{"compound": "Cs3KAu4", "space_group": "Im-3m", "method": "PET-OMAD-S+D3(BJ) (machine-learned potential)", "average volume per atom [Å³ per atom]": 31.1}
{"compound": "Ba4GaFeSe2", "space_group": "Pm, monoclinic", "method": "PBEsol", "average volume per atom [Å³ per atom]": 35.3}
{"compound": "InGaAl4Sb2As4", "space_group": "Cm", "method": "GAM", "average volume per atom [Å³ per atom]": 27.4}
{"compound": "Zr4Zn2In5", "space_group": "P2/m", "method": "PBEsol", "average volume per atom [Å³ per atom]": 20.3}
{"compound": "PtPdV6Ge4", "space_group": "Pm, monoclinic", "method": "PET-OMat-S (machine-learned potential)", "average volume per atom [Å³ per atom]": 14.4}
{"compound": "UO2Cl2 (uranyl dichloride)", "space_group": "R-3m, rhombohedral", "expt.": "UO2Cl2 (Pnma): volume = 20.99 Å³/atom (diffraction)", "method": "LDA+U", "average volume per atom [Å³ per atom]": 18.8}
{"compound": "LaCrCl2F4", "space_group": "I4/mmm, tetragonal", "method": "r²SCAN+rVV10", "average volume per atom [Å³ per atom]": 22.7}
{"compound": "ZrNb2Mo2", "space_group": "Cmcm, orthorhombic", "method": "r2SCAN", "average volume per atom [Å³ per atom]": 17.7}
{"compound": "LaRuIrAs2", "space_group": "I-4m2, tetragonal", "method": "HSE06", "average volume per atom [Å³ per atom]": 19.1}
{"compound": "Rb2ScSbTe4", "space_group": "P2/m", "method": "HSE06", "average volume per atom [Å³ per atom]": 35.8}
{"compound": "K4InBr5", "space_group": "I4/m, tetragonal", "method": "PBEsol", "average volume per atom [Å³ per atom]": 35.0}
{"compound": "TaTe2", "space_group": "R3m", "expt.": "TaTe2 (C2/m): volume = 26.32 Å³/atom (diffraction)", "method": "rVV10", "average volume per atom [Å³ per atom]": 28.2}
{"compound": "CdAuSn", "space_group": "F-43m, cubic", "method": "MS-PBEl", "average volume per atom [Å³ per atom]": 23.2}
{"compound": "CaAg2Zn2", "space_group": "I4/mmm, tetragonal", "method": "r2SCAN", "average volume per atom [Å³ per atom]": 20.2}
{"compound": "Sr3Pb2Nb4O15", "space_group": "P3m1, trigonal", "method": "MACE-MPA-0 (machine-learned potential)", "average volume per atom [Å³ per atom]": 14.1}
{"compound": "BePbSb2", "space_group": "I-42d, tetragonal", "method": "PET-OMAD-S (machine-learned potential)", "average volume per atom [Å³ per atom]": 28.6}
{"compound": "Al2SnSe", "space_group": "I-42d, tetragonal", "method": "HSE06", "average volume per atom [Å³ per atom]": 26.8}
{"compound": "PtGeSb", "space_group": "P21/c, monoclinic", "method": "r2SCAN", "average volume per atom [Å³ per atom]": 20.6}
{"compound": "RaSb2O6", "space_group": "C2/m, monoclinic", "method": "PET-MAD-S 1.6 (machine-learned potential)", "average volume per atom [Å³ per atom]": 16.5}
{"compound": "NaLiRaSnSe4", "space_group": "I-4, tetragonal", "method": "r2SCAN", "average volume per atom [Å³ per atom]": 29.5}
{"compound": "ScZrBi", "space_group": "P4/nmm", "method": "r²SCAN+SOC", "average volume per atom [Å³ per atom]": 24.4}
{"compound": "Zr4Pd4Cu4Ga2AlIn", "space_group": "I-42m, tetragonal", "method": "r2SCAN", "average volume per atom [Å³ per atom]": 16.1}
{"compound": "LiFeSn2O6", "space_group": "R3, rhombohedral", "method": "SevenNet-0 (machine-learned potential)", "average volume per atom [Å³ per atom]": 11.5}
{"compound": "Rb2MnI6", "space_group": "Fm-3m, cubic", "method": "r²SCAN+rVV10", "average volume per atom [Å³ per atom]": 38.6}
{"compound": "MgY8S4", "space_group": "I4/m, tetragonal", "method": "PET-OMAD-S (machine-learned potential)", "average volume per atom [Å³ per atom]": 25.0}
{"compound": "Pd3Ni4", "space_group": "R3m", "method": "MEAM (force field)", "average volume per atom [Å³ per atom]": 12.8}
{"compound": "Cs2AgAuCl6", "space_group": "I4/mmm", "expt.": "volume = 29.98 Å³/atom (diffraction)", "method": "MACE-MPA-0 (machine-learned potential)", "average volume per atom [Å³ per atom]": 31.7}
{"compound": "AuSn", "space_group": "Pnma, orthorhombic", "expt.": "AuSn (P63/mmc): volume = 22.35 Å³/atom (diffraction)", "method": "PBEsol", "average volume per atom [Å³ per atom]": 21.3}
{"compound": "MgCoO3", "space_group": "R-3", "method": "r2SCAN", "average volume per atom [Å³ per atom]": 9.3}
{"compound": "Pt2CuZn", "space_group": "I4/mmm, tetragonal", "method": "r2SCAN", "average volume per atom [Å³ per atom]": 13.8}
{"compound": "Cd5S3SeTe", "space_group": "Imm2, orthorhombic", "method": "PBEsol", "average volume per atom [Å³ per atom]": 27.1}
{"compound": "Zn2TaNb3N8", "space_group": "R-3m, rhombohedral", "method": "PBEsol", "average volume per atom [Å³ per atom]": 11.7}